CuPt-type GaAs0.5Sb0.5 | PET-MAD-S 1.6 (machine-learned potential) | volume 26 Å³/atom
ordered Cd0.25Zn0.75O (Pm), (001) plane strained biaxially by -1.5% | HSE06 | calculated smallest direct gap 1.867 eV [lab value: Cd0.25Zn0.75O (alloy, P63mc): band gap = 2.46 eV (film, near-band-edge luminescence)]